First-principles data

We ran PBE on Al3 Ni1 Ru1 (I4mm, tetragonal) and found that its wavenumber of the lowest-lying optical phonon at the Brillouin zone centre (negative if imaginary) is 148.4 1/cm.

When PaOBr3 (C2/m) (+2.4% shear strain between [100] and [010]) is calculated with r2SCAN+D3(BJ), the average nearest-neighbor distance ⟨dNN⟩ is 2.525 Å, the minimum distance from Pa to its nearest neighbors is 2.181 Å and the longest Pa–neighbour distance in the first coordination sphere is 2.325 Å.

We ran PBE on O4 Ti1 V1 (I4̄m2, tetragonal) (uniaxially strained by +0.5% along [001]) and found that its V/N is 11.4 Å³ per atom.

We ran PBEsol on SrAl2SnO6 (R32) and found that its D_calc is 5.717 g/cm³, its average nearest-neighbor distance ⟨dNN⟩ is 1.959 Å, its lattice parameter along the a axis is 5.256 Å, its unit-cell edge length c is 12.98 Å and its mean bond length between the Sn site and its 3 nearest neighbours is 2.050 Å.

When F6 Li1 Na5 (C2/m, monoclinic) (uniaxially strained by -1.5% along [100]) is calculated with PBE, the conduction-band effective mass is 0.59 m_e.

We ran optB86b-vdW on Ba2 Hg1 Mn1 S4 (P4/mmm, tetragonal) (+4.5% shear deformation between [100] and [001]) and found that its net spin moment is 0.53 μ_B/atom.

We ran PET-MAD-S 1.6 (machine-learned potential) on Ge2 Se3 Sn1 (P3m1, trigonal) (remark: doubtful: it relaxed to a cell whose proportions differ from the given one's by over 8%) and found that its formation enthalpy is -0.24 eV atom⁻¹.

When Ni1 W1 (P4/mmm, tetragonal) is calculated with PBEsol, the V/N is 13.0 Å³ per atom.

We ran CHGNet 0.3.0 (machine-learned potential) on C1 N3 Nb2 Ta2 (I4/mmm, tetragonal) and found that its V/N is 11.1 Å³ per atom.

We ran HSE06@PBE on Bi2 Cl1 O4 Y1 (P4/mmm, tetragonal) and found that its calculated lowest direct bandgap is 2.814 eV.

We ran HSE06@PBE on Hf1 O4 Sn1 (I4₁md, tetragonal) (at 15 GPa) and found that its calculated band gap is 4.69 eV.

We ran PBE on As3 Mn2 Sb1 V3 (P2/m, monoclinic) and found that its net spin moment is 0.00 μ_B/atom.

We ran PBEsol on rock-salt VO (Fm-3m) (+1.5% biaxial strain in the (110) plane) and found that its net spin moment is 0.00 μ_B/atom.

We ran PBE on paraelectric hexagonal YGaO₃ and found that its wavenumber of the lowest-lying optical phonon at the Brillouin zone centre (negative if imaginary) is 91.15 1/cm, its mean electronic dielectric constant ε∞ is 4.230, its zero-frequency electronic refractive index (directional average) is 2.057 and its Δn (ne − no) is -0.006.

We ran WC on Cs₂AgSbI₆ (cesium silver antimony iodide) (P4/mmm, tetragonal) (+3.6% (100) biaxial strain) and found that its mean in-plane stress (negative in compression) is 1.158 GPa.

Measurements on Mn0.50Zn0.50 (alloy, β1, CsCl type, Pm-3m) find an ordered moment of 3.4 μB (for Mn, canted, total Mn moment, neutron diffraction). We ran r²SCAN on MnZn (Pm-3m) and found that its density of states N(E) averaged over approximately EF ± 0.2 eV is 0.504 states/eV per atom, its mean carrier speed at the Fermi energy is 6.167 10⁵ m/s, its spin polarization ratio near the Fermi energy is -42.54 % and its maximum site-projected spin moment is 3.809 μ_B.

We ran PBEsol on Ni3In5Sn3Sb (Amm2) and found that its V/N is 21.9 Å³ per atom.

Experiment gives unstrained Fe0.5Pd0.5 (alloy, Fm-3m) a saturation moment per atom of 1.604 μB. When Fe1 Pd1 (P4/mmm, tetragonal) (constrained to the NiFe lattice) is calculated with PW91, the net spin moment is 1.51 μ_B/atom.

We ran PET-OMat-S (machine-learned potential) on Al1 As4 B1 In2 (P3m1, trigonal) and found that its wavenumber of the lowest-lying optical phonon at the Brillouin zone centre (negative if imaginary) is 35.00 1/cm.

We ran PBEsol on GeSi11 (P3m1) and found that its V/N is 20.2 Å³ per atom.

When Br1 Cl1 H4 Ni1 O2 (Cm, monoclinic) is calculated with PBE+U (remark: doubtful), the conduction-band effective mass is 2.22 m_e.

When Co3 Ir1 Si4 (R3, rhombohedral) (+3% shear deformation between [0001] and [11̄00]) is calculated with RPBE, the calculated band gap is 0.00 eV.

We ran LAK on ScTaO₄ (scandium tantalate) (P4̄m2, tetragonal) (at 5 GPa) (remark: doubtful) and found that its conduction-band effective mass is 0.73 m_e.

We ran LDA on an ultrathin sheet of CdBr₂ (cadmium(II) bromide) and found that its ionization potential (IP) is 7.43 eV.

When Si4 Ti3 Zr1 (Cmc2₁, orthorhombic) (+3% (100) biaxial strain) is calculated with r2SCAN+rVV10, the density of states N(E) averaged over approximately EF ± 0.4 eV is 0.397 states/eV per atom.

We ran PET-OMat-S (machine-learned potential) on C2 Nb1 Ta1 (R3̄m, rhombohedral) and found that its V/N is 11.3 Å³ per atom.

We ran LAK on Ag3 Au1 Cu2 Sn2 (Amm2, orthorhombic) and found that its density of states N(E) averaged over approximately EF ± 0.2 eV is 0.277 states/eV per atom.

When B1 N7 Sc6 (C2/m, monoclinic) is calculated with r2SCAN+rVV10, the V/N is 10.7 Å³ per atom.

When Hg1 S2 Sn1 (P6̄m2, hexagonal) is calculated with rev-vdW-DF2, the formation enthalpy is -0.15 eV atom⁻¹.

When Ga8 Zr1 (I4/mmm, tetragonal) is calculated with r²SCAN, the calculated band gap is 0.00 eV.

When Al1 Cu1 Ti2 (P3m1, trigonal) is calculated with SevenNet-0 (machine-learned potential), the bulk modulus K is 111 GPa.

When hcp cadmium metal (P6₃/mmc, hexagonal) is calculated with CHGNet 0.3.0 (machine-learned potential) (remark: without LO-TO splitting), the maximum zone-center phonon frequency (no LO-TO splitting) is 56 1/cm.